## AgGa2AsSe2 in I-4m2, temperature: 300
Boltzmann equation in the hybrid HSE06 results
mean phonon thermal conductivity at 300 K from Boltzmann transport with the HSE06 hybrid functional: 2.56 W/(m·K)
lattice thermal conductivity along the least conductive direction at 300 K (BTE, HSE06): 1.45 W/(m·K)
anisotropy factor κ_lat(max)/κ_lat(min) at T = 300 K from the BTE with the HSE06 hybrid functional: 2.14
mean frequency-normalised phonon linewidth at 300 K from HSE06 Boltzmann transport: 2.99 %
off-diagonal fraction κ_OD/κ_L at 300 K from phonon Boltzmann transport at the HSE06 level: 3.89 %

## CuAlSnSe4 (copper aluminum tin selenide) in I-4, temperature: 300
Boltzmann equation in the hybrid HSE06 results
mean phonon thermal conductivity at 300 K from Boltzmann transport with the HSE06 hybrid functional: 4.77 W/(m·K)
lattice thermal conductivity along the least conductive direction at 300 K (BTE, HSE06): 4.19 W/(m·K)
anisotropy factor κ_lat(max)/κ_lat(min) at T = 300 K from the BTE with the HSE06 hybrid functional: 1.42
mean frequency-normalised phonon linewidth at 300 K from HSE06 Boltzmann transport: 1.57 %

## CoF2 (cobalt fluoride) in P42/mnm, temperature: 300
Boltzmann equation in the hybrid HSE06 results
remark: without scattering by spins
mean phonon thermal conductivity at 300 K from Boltzmann transport with the HSE06 hybrid functional: 10.16 W/(m·K)
lattice thermal conductivity along the least conductive direction at 300 K (BTE, HSE06): 8.30 W/(m·K)
anisotropy factor κ_lat(max)/κ_lat(min) at T = 300 K from the BTE with the HSE06 hybrid functional: 1.67

## CuGeAsS in Pmn21, temperature: 300
Boltzmann equation in the hybrid HSE06 results
mean phonon thermal conductivity at 300 K from Boltzmann transport with the HSE06 hybrid functional: 8.30 W/(m·K)
lowest principal lattice thermal conductivity κ_lat at T = 300 K with the HSE06 hybrid functional: 7.09 W/(m·K)
anisotropy factor κ_lat(max)/κ_lat(min) at T = 300 K from the BTE with the HSE06 hybrid functional: 1.35
mean frequency-normalised phonon linewidth at 300 K from HSE06 Boltzmann transport: 1.96 %
off-diagonal fraction κ_OD/κ_L at 300 K from phonon Boltzmann transport at the HSE06 level: 1.43 %

## inverse perovskite Ba3GeO in Pnma, temperature: 300
Boltzmann equation in the hybrid HSE06 results
mean phonon thermal conductivity at 300 K from Boltzmann transport with the HSE06 hybrid functional: 1.08 W/(m·K)
lattice thermal conductivity along the least conductive direction at 300 K (BTE, HSE06): 1.03 W/(m·K)
anisotropy factor κ_lat(max)/κ_lat(min) at T = 300 K from the BTE with the HSE06 hybrid functional: 1.09
mean frequency-normalised phonon linewidth at 300 K from HSE06 Boltzmann transport: 5.72 %
off-diagonal fraction κ_OD/κ_L at 300 K from phonon Boltzmann transport at the HSE06 level: 23.59 %
experimental value: thermal conductivity 0.77 W/(m K) (polycrystal, 80.4% dense, 300 K, less the electrons' part, laser flash)

## NiAs-type BaO, temperature: 300
Boltzmann equation in the hybrid HSE06 results
mean phonon thermal conductivity at 300 K from Boltzmann transport with the HSE06 hybrid functional: 3.80 W/(m·K)
lattice thermal conductivity along the least conductive direction at 300 K (BTE, HSE06): 3.62 W/(m·K)
anisotropy factor κ_lat(max)/κ_lat(min) at T = 300 K from the BTE with the HSE06 hybrid functional: 1.15
mean frequency-normalised phonon linewidth at 300 K from HSE06 Boltzmann transport: 4.82 %
off-diagonal fraction κ_OD/κ_L at 300 K from phonon Boltzmann transport at the HSE06 level: 5.39 %
experimental value: BaO (Fm-3m): thermal conductivity 2.3 W/(m K) (300 K)

## KGdS2 (potassium gadolinium sulfide) in R-3m, temperature: 300
Boltzmann equation in the hybrid HSE06 results
remark: without scattering by spins
mean phonon thermal conductivity at 300 K from Boltzmann transport with the HSE06 hybrid functional: 3.92 W/(m·K)
lattice thermal conductivity along the least conductive direction at 300 K (BTE, HSE06): 2.06 W/(m·K)
anisotropy factor κ_lat(max)/κ_lat(min) at T = 300 K from the BTE with the HSE06 hybrid functional: 2.36

## Cu2BeGeTe4 in I-42m, temperature: 300
Boltzmann equation in the hybrid HSE06 results
remark: k-mesh untested
mean phonon thermal conductivity at 300 K from Boltzmann transport with the HSE06 hybrid functional: 12.02 W/(m·K)
lowest principal lattice thermal conductivity κ_lat at T = 300 K with the HSE06 hybrid functional: 9.64 W/(m·K)
HSE06 anisotropy ratio (max/min) of the lattice thermal conductivity at 300 K: 1.37

## FeAs4 (iron arsenide) in C2/m, temperature: 300
Boltzmann equation in the hybrid HSE06 results
mean phonon thermal conductivity at 300 K from Boltzmann transport with the HSE06 hybrid functional: 30.89 W/(m·K)
lattice thermal conductivity along the least conductive direction at 300 K (BTE, HSE06): 23.59 W/(m·K)
anisotropy factor κ_lat(max)/κ_lat(min) at T = 300 K from the BTE with the HSE06 hybrid functional: 1.59
mean frequency-normalised phonon linewidth at 300 K from HSE06 Boltzmann transport: 0.27 %
off-diagonal fraction κ_OD/κ_L at 300 K from phonon Boltzmann transport at the HSE06 level: 0.12 %

## Li5Cu(PO4)2 in Pm, temperature: 300
Boltzmann equation in the hybrid HSE06 results
mean phonon thermal conductivity at 300 K from Boltzmann transport with the HSE06 hybrid functional: 3.49 W/(m·K)
lattice thermal conductivity along the least conductive direction at 300 K (BTE, HSE06): 3.24 W/(m·K)
anisotropy factor κ_lat(max)/κ_lat(min) at T = 300 K from the BTE with the HSE06 hybrid functional: 1.19
mean frequency-normalised phonon linewidth at 300 K from HSE06 Boltzmann transport: 2.86 %
off-diagonal fraction κ_OD/κ_L at 300 K from phonon Boltzmann transport at the HSE06 level: 13.61 %

## Mg2HgS3 (magnesium mercury sulfide) in Fdd2, temperature: 300
Boltzmann equation in the hybrid HSE06 results
mean phonon thermal conductivity at 300 K from Boltzmann transport with the HSE06 hybrid functional: 2.26 W/(m·K)
lattice thermal conductivity along the least conductive direction at 300 K (BTE, HSE06): 1.99 W/(m·K)
anisotropy factor κ_lat(max)/κ_lat(min) at T = 300 K from the BTE with the HSE06 hybrid functional: 1.25
mean frequency-normalised phonon linewidth at 300 K from HSE06 Boltzmann transport: 2.10 %

## La2ZrS5 (lanthanum zirconium sulfide) in Pnma, temperature: 300
Boltzmann equation in the hybrid HSE06 results
mean phonon thermal conductivity at 300 K from Boltzmann transport with the HSE06 hybrid functional: 2.20 W/(m·K)
lattice thermal conductivity along the least conductive direction at 300 K (BTE, HSE06): 1.68 W/(m·K)
anisotropy factor κ_lat(max)/κ_lat(min) at T = 300 K from the BTE with the HSE06 hybrid functional: 1.61
mean frequency-normalised phonon linewidth at 300 K from HSE06 Boltzmann transport: 1.95 %
off-diagonal fraction κ_OD/κ_L at 300 K from phonon Boltzmann transport at the HSE06 level: 12.85 %

## FeAlO3 (iron aluminum oxide) in R-3, temperature: 300
Boltzmann equation in the hybrid HSE06 results
remark: without scattering by spins
mean phonon thermal conductivity at 300 K from Boltzmann transport with the HSE06 hybrid functional: 15.66 W/(m·K)
lattice thermal conductivity along the least conductive direction at 300 K (BTE, HSE06): 15.62 W/(m·K)
anisotropy factor κ_lat(max)/κ_lat(min) at T = 300 K from the BTE with the HSE06 hybrid functional: 1.01

## SrCa3O4 (strontium calcium oxide) in Pm-3m, temperature: 300
Boltzmann equation in the hybrid HSE06 results
mean phonon thermal conductivity at 300 K from Boltzmann transport with the HSE06 hybrid functional: 10.50 W/(m·K)
lattice thermal conductivity along the least conductive direction at 300 K (BTE, HSE06): 10.50 W/(m·K)
anisotropy factor κ_lat(max)/κ_lat(min) at T = 300 K from the BTE with the HSE06 hybrid functional: 1.00
mean frequency-normalised phonon linewidth at 300 K from HSE06 Boltzmann transport: 2.97 %
off-diagonal fraction κ_OD/κ_L at 300 K from phonon Boltzmann transport at the HSE06 level: 3.69 %

## BeSnAsP in Cc, temperature: 300
Boltzmann equation in the hybrid HSE06 results
mean phonon thermal conductivity at 300 K from Boltzmann transport with the HSE06 hybrid functional: 30.58 W/(m·K)
lattice thermal conductivity along the least conductive direction at 300 K (BTE, HSE06): 29.19 W/(m·K)
anisotropy factor κ_lat(max)/κ_lat(min) at T = 300 K from the BTE with the HSE06 hybrid functional: 1.10
mean frequency-normalised phonon linewidth at 300 K from HSE06 Boltzmann transport: 0.40 %
off-diagonal fraction κ_OD/κ_L at 300 K from phonon Boltzmann transport at the HSE06 level: 0.00 %

## Mg2CdS3 in Cc, temperature: 300
Boltzmann equation in the hybrid HSE06 results
mean phonon thermal conductivity at 300 K from Boltzmann transport with the HSE06 hybrid functional: 8.43 W/(m·K)
lattice thermal conductivity along the least conductive direction at 300 K (BTE, HSE06): 7.57 W/(m·K)
anisotropy factor κ_lat(max)/κ_lat(min) at T = 300 K from the BTE with the HSE06 hybrid functional: 1.25
mean frequency-normalised phonon linewidth at 300 K from HSE06 Boltzmann transport: 1.12 %

## Cs2Pd3S4 in Fmmm, temperature: 300
Boltzmann equation in the hybrid HSE06 results
mean phonon thermal conductivity at 300 K from Boltzmann transport with the HSE06 hybrid functional: 2.68 W/(m·K)
lattice thermal conductivity along the least conductive direction at 300 K (BTE, HSE06): 0.22 W/(m·K)
anisotropy factor κ_lat(max)/κ_lat(min) at T = 300 K from the BTE with the HSE06 hybrid functional: 19.07
mean frequency-normalised phonon linewidth at 300 K from HSE06 Boltzmann transport: 1.76 %
off-diagonal fraction κ_OD/κ_L at 300 K from phonon Boltzmann transport at the HSE06 level: 2.87 %

## Ca2Ti3O8 (calcium titanium oxide) in C2/m, temperature: 300
Boltzmann equation in the hybrid HSE06 results
mean phonon thermal conductivity at 300 K from Boltzmann transport with the HSE06 hybrid functional: 3.26 W/(m·K)
lattice thermal conductivity along the least conductive direction at 300 K (BTE, HSE06): 2.91 W/(m·K)
anisotropy factor κ_lat(max)/κ_lat(min) at T = 300 K from the BTE with the HSE06 hybrid functional: 1.25
mean frequency-normalised phonon linewidth at 300 K from HSE06 Boltzmann transport: 6.85 %
off-diagonal fraction κ_OD/κ_L at 300 K from phonon Boltzmann transport at the HSE06 level: 24.34 %

## ZnPtO3 (zinc platinum oxide) in R3c, temperature: 300
Boltzmann equation in the hybrid HSE06 results
mean phonon thermal conductivity at 300 K from Boltzmann transport with the HSE06 hybrid functional: 17.93 W/(m·K)
lowest principal lattice thermal conductivity κ_lat at T = 300 K with the HSE06 hybrid functional: 17.62 W/(m·K)
HSE06 anisotropy ratio (max/min) of the lattice thermal conductivity at 300 K: 1.05
mode-averaged phonon linewidth normalized by frequency at 300 K with the HSE06 hybrid functional: 1.3 %
off-diagonal fraction κ_OD/κ_L at 300 K from phonon Boltzmann transport at the HSE06 level: 1.57 %

## HgTe (mercury telluride) in F-43m, temperature: 300
Boltzmann equation in the hybrid HSE06 results
remark: without scattering by electrons
mean phonon thermal conductivity at 300 K from Boltzmann transport with the HSE06 hybrid functional: 2.37 W/(m·K)
lattice thermal conductivity along the least conductive direction at 300 K (BTE, HSE06): 2.37 W/(m·K)
anisotropy factor κ_lat(max)/κ_lat(min) at T = 300 K from the BTE with the HSE06 hybrid functional: 1.00
experimental value: thermal conductivity 0.02 W/(cm K)

## BaRuO4 (barium ruthenium oxide) in I41/a, temperature: 300
Boltzmann equation in the hybrid HSE06 results
remark: without scattering by spins
mean phonon thermal conductivity at 300 K from Boltzmann transport with the HSE06 hybrid functional: 1.53 W/(m·K)
lattice thermal conductivity along the least conductive direction at 300 K (BTE, HSE06): 1.32 W/(m·K)
anisotropy factor κ_lat(max)/κ_lat(min) at T = 300 K from the BTE with the HSE06 hybrid functional: 1.24

## Tm2O2(CN2) in P-3m1, temperature: 300
Boltzmann equation in the hybrid HSE06 results
mean phonon thermal conductivity at 300 K from Boltzmann transport with the HSE06 hybrid functional: 8.26 W/(m·K)
lattice thermal conductivity along the least conductive direction at 300 K (BTE, HSE06): 6.38 W/(m·K)
anisotropy factor κ_lat(max)/κ_lat(min) at T = 300 K from the BTE with the HSE06 hybrid functional: 1.44
mean frequency-normalised phonon linewidth at 300 K from HSE06 Boltzmann transport: 1.90 %
off-diagonal fraction κ_OD/κ_L at 300 K from phonon Boltzmann transport at the HSE06 level: 2.79 %

## Ga2GeO5 in Pnnm, temperature: 300
Boltzmann equation in the hybrid HSE06 results
mean phonon thermal conductivity at 300 K from Boltzmann transport with the HSE06 hybrid functional: 4.30 W/(m·K)
lattice thermal conductivity along the least conductive direction at 300 K (BTE, HSE06): 3.08 W/(m·K)
anisotropy factor κ_lat(max)/κ_lat(min) at T = 300 K from the BTE with the HSE06 hybrid functional: 1.72
mean frequency-normalised phonon linewidth at 300 K from HSE06 Boltzmann transport: 2.99 %
off-diagonal fraction κ_OD/κ_L at 300 K from phonon Boltzmann transport at the HSE06 level: 13.38 %

## ZnMnTe2 (zinc manganese telluride) in P-4m2, temperature: 300
Boltzmann equation in the hybrid HSE06 results
remark: without scattering by spins
mean phonon thermal conductivity at 300 K from Boltzmann transport with the HSE06 hybrid functional: 11.16 W/(m·K)
lattice thermal conductivity along the least conductive direction at 300 K (BTE, HSE06): 10.60 W/(m·K)
anisotropy factor κ_lat(max)/κ_lat(min) at T = 300 K from the BTE with the HSE06 hybrid functional: 1.08